Simulation summary

In₂Pd₃Sc₂ in R3̄m, No. 166
functional: DFT-HSE06
formation energy: -0.91 eV atom⁻¹

GaPt₃ in Pm3̄m, No. 221, on the lattice of Pt3Pb
functional: DFT-HSE06
remark: without LO-TO splitting
top zone-centre optical mode: 137 cm⁻¹

Ba2MgTeO6 in Fm-3m
functional: DFT (LDA)
effective mass of electrons: 0.34 m₀

Ir₆Hf₂C in Fm3̄m, No. 225
functional: SCAN
N(E) within ~0.2 eV of E_F: 0.383 states/eV per atom

K2SeS in P63mc, +3% biaxial strain in the (0001) plane
functional: DFT-r2SCAN
cell length a: 5.315 Å
length of lattice vector c: 10.86 Å
density ρ: 2.364 g cm⁻³
average nearest-neighbor distance: 2.812 Å
d_min(S–first shell): 2.291 Å
longest S bond length in the first coordination shell: 2.291 Å

Al₄Ni in R3̄m, No. 166, on the lattice of AgAl4
functional: vdW-DF2
calculated energy gap: 0.00 eV

Hg₃Cd₃Se₂TeS₃ in Cm, No. 8
functional: Stillinger-Weber (force field)
isotropic aggregate V_S: 1.956 km s⁻¹
Θ_D (elastic): 216.2 K

Sn₂CaSb in P4/mmm, No. 123, -1.5% biaxial strain in the (001) plane
functional: DFT-r2SCAN
N(E) within ~0.2 eV of E_F: 0.482 states/eV per atom
mean in-plane normal stress in the tension-positive convention: -1.391 GPa

NiPt₂Co in P4/mmm, No. 123
functional: DFT (LDA)
net spin moment: 0.80 μB/atom

AlNi₂Pd in P4/mmm, No. 123
functional: DFT-HSE06
N(E) within ~0.2 eV of E_F: 0.235 states/eV per atom
spin polarisation of the electronic states near the Fermi level: 7.12 %
largest atomic spin magnetic moment: 0.773 Bohr magnetons

CaLiAs in P6₃/mmc, No. 194
functional: QSGW
calculated minimum direct energy gap: 2.801 eV

PdAu2Zn in P4mm
functional: PET-OMat-S (machine-learned potential)
Hill-averaged shear modulus G_H: 26.86 GPa
Young's modulus (Voigt–Reuss–Hill average): 75.45 GPa
second-order elastic constant C11: 154.0 GPa
second-order elastic constant C12: 114.7 GPa
second-order elastic constant C13: 124.7 GPa
second-order elastic constant C33: 147.2 GPa

CoRu₃Nb₂ in R3̄m, No. 166
functional: MACE-MPA-0 (machine-learned potential)
formation energy: -0.09 eV atom⁻¹

CsZn2BO3Cl2 in R32
functional: GW (G₀W₀@HSE06)
calculated minimum direct energy gap: 7.595 eV

hexagonal diamond Si in P6₃/mmc, No. 194, -1% uniaxial strain along [0001]
functional: modified Tersoff (force field)
remark: without LO-TO splitting
top zone-centre optical mode: 621 cm⁻¹
experiment: unstrained Si (4-layer polytype, P63/mmc): highest zone-centre phonon 516 cm⁻¹ (powder, Raman at room temperature)

CuAu2AgIn in P3m1
functional: DFT-HSE06
calculated energy gap: 0.00 eV